Calculated properties

1. BaSr5S3I6 (Cm): HSE06+D3 calculated band gap 3.93 eV
2. LaPdNiSb2(100) surface (P4/nmm), film thickness 4.6 Å: BEEF-vdW calculated band gap 0.00 eV
3. Ru3Ga2Al, (010) film, about 13 Å thick ({110} on the underlying cubic axes), with In for the outermost Ga: HISS calculated band gap 0.00 eV
4. Co3Rh2NiAl6 (Immm): v2-sregTM calculated band gap 0.00 eV
5. Gd2AgZn (P4/mmm): HISS calculated band gap 0.00 eV
6. LaBiFe2O6 (R32): HSE (remark: doubtful) calculated band gap 1.91 eV [expt.: LaBiFe2O6 (orthorhombic perovskite, Pnma): band gap = 2.17 eV (ceramic, UV-Vis-NIR diffuse reflectance)]
7. Mg4MnPd5 (P4/mmm), (110) surface, 8.5 Å film: r²SCAN (remark: not the ground state) calculated band gap 0.00 eV
8. IrRhCoAl3 (P4mm): GGA-PBEsol calculated band gap 0.00 eV
9. ScS (P63/mmc): LDA calculated band gap 0.00 eV [expt.: ScS (Fm-3m): band gap = 0 eV (metallic, no gap)]
10. Zn3Hg4STe6 (Cm): HSEsol calculated band gap 0.58 eV
11. ZnGa4As4S (R3m), (11-20) surface, 7.9 Å film: HSE calculated band gap 1.85 eV
12. CaPd2GeSi(100) surface (I4mm), film thickness 4.2 Å: HSEsol+SOC calculated band gap 0.00 eV
13. CuHgO2 (C2/m), (010) surface, 4.5 Å film: HSE calculated band gap 1.25 eV
14. KOsOBr4 (C2/m): HSE06+D3(BJ) calculated band gap 0.00 eV
15. Fr3Bi (Fm-3m), (110) surface, 9.9 Å film: r2SCAN+SOC calculated band gap 0.00 eV
16. CrGaSe3 (P21/m), 2D sheet, 2 monolayers: HISS calculated band gap 1.71 eV
17. MoAs (P-6m2): HSE calculated band gap 0.00 eV
18. Mg2Au4AgAl(11-20) surface (R-3m), film thickness 9.1 Å: GGA-PBEsol calculated band gap 0.00 eV
19. Mg4Zn4TeSSe6 (Cm): HSE calculated band gap 2.35 eV
20. ordered Ga0.5Al0.5Se0.5S0.5 (P3m1), 2D sheet, 1-layer-thick film: N12-SX calculated band gap 2.89 eV
21. ordered Zn0.125Cd0.875S0.25Se0.5Te0.25 (Imm2): LDA calculated band gap 0.00 eV
22. V2Cr2GaSe8(110) surface (Imm2), film thickness 15.1 Å: r²SCAN (remark: doubtful: the cells may differ in a second way, such as a distortion that only some of them made, so their differences needn't come from the stated change) calculated band gap 0.25 eV
23. IrSn2, slab cut parallel to the (311) plane, t ≈ 8 Å, outermost Sn atoms replaced with Pb: r²SCAN calculated band gap 0.00 eV
24. Pb2Si7C (Cm): r²SCAN calculated band gap 0.00 eV
25. BaCaAg2TeSF2 (Imm2): DD-r2SCANH calculated band gap 2.57 eV
26. RbSbTe2(11-20) surface (R3m), film thickness 4.4 Å: r²SCAN calculated band gap 1.86 eV
27. Na4SnSe4(001) surface (P-421c), film thickness 14.5 Å: HSE calculated band gap 2.56 eV [expt.: bulk Na4SnSe4 (tetragonal): band gap = 2.17 eV (single crystal)]
28. BaSnO3 (R-3): HSE calculated band gap 4.48 eV [expt.: BaSnO3 (perovskite, Pm-3m): band gap = 3.1 eV]
29. SrNiSi2, (11-20) film, about 10 Å thick (on the ordered crystal's own axes): r2SCAN-L calculated band gap 0.00 eV
30. Mn3Fe5 (R-3m): r²SCAN (remark: not the ground state; doubtful) calculated band gap 0.00 eV
31. MnHfSb2(10-10) surface (P-3m1), film thickness 13.7 Å: HSE calculated band gap 0.00 eV
32. AgInSn (P2/m): HSE calculated band gap 0.00 eV